DFT results

We ran DFT-PBE on rhombohedral potassium bismuth telluride KBiTe2 (R-3m, no. 166) and found that its theoretical E_g (direct) is 1.227 eV.

When Y6ScAlN8 (C2/m) (-0.5% biaxial strain in the (001) plane) is calculated with DFT-PBE (remark: doubtful: the gap is so narrow that the bands may be crossed or inverted), the theoretical E_g (direct) is 0.477 eV.

When hexagonal yttrium scandium oxide YScO3 (P6_3/mmc, no. 194) (+0.8% uniaxial deformation along [1-100]) is calculated with DFT-HSE06, the theoretical E_g (direct) is 4.892 eV.

We ran DFT-r2SCAN on orthorhombic potassium lanthanum zirconium oxide KLaZr2O6 (Pmm2, no. 25) (pressurized to 6 GPa) and found that its theoretical E_g (direct) is 3.932 eV.

When trigonal ordered In0.75Ga0.25Se0.625S0.375 (P3m1, no. 156) (-3% uniaxial deformation along [1-100]) is calculated with HSE06@PBE, the theoretical E_g (direct) is 1.288 eV.

We ran DFT-HSE06 on trigonal Sn3TiS2Se6 (P-3m1, no. 164) and found that its theoretical E_g (direct) is 0.999 eV.

When tetragonal cadmium zinc selenide Cd2ZnSe3 (I-4m2, no. 119) is calculated with PBE0@PBE, the theoretical E_g (direct) is 2.157 eV. In experiments on Cd2ZnSe3 (alloy, P63mc), the band gap is 1.99 eV (295 K, photoluminescence).

We ran PBE0 on trigonal ordered In0.25Ga0.75Se0.5S0.5 (P3m1, no. 156) (under biaxial strain of -2.25% in the (0001) plane, other dimensions fixed) and found that its theoretical E_g (direct) is 2.963 eV.

We ran mBJ on rhombohedral Al4C3 (biaxially strained by +1.5% in the (11-20) plane) and found that its theoretical E_g (direct) is 2.619 eV.

When YSc4In3N8 (Pm) is calculated with DFT-HSE06, the theoretical E_g (direct) is 2.289 eV.

We ran DFT-r2SCAN on GeTi2O6 (C222) and found that its theoretical E_g (direct) is 4.240 eV.

We ran DFT-PBE on rocksalt CaTe (Fm-3m, no. 225) and found that its theoretical E_g (direct) is 2.625 eV.

We ran DFT-PBEsol on trigonal scandium copper gallium oxide ScCu2GaO4 (P-3m1, no. 164) and found that its theoretical E_g (direct) is 1.532 eV.

When Mg2ZnO3 (I4/mmm) (+3% shear strain between [001] and [110]) is calculated with HSE06@PBE, the theoretical E_g (direct) is 4.982 eV.

We ran mBJ on tetragonal ordered Sn0.5Ge0.5S2 (I-4, no. 82) and found that its theoretical E_g (direct) is 2.942 eV.

When BiGaAl2Sb4 (P-4m2) (on the lattice of InGaAl2Sb4) is calculated with DFT-HSE06, the theoretical E_g (direct) is 0.683 eV.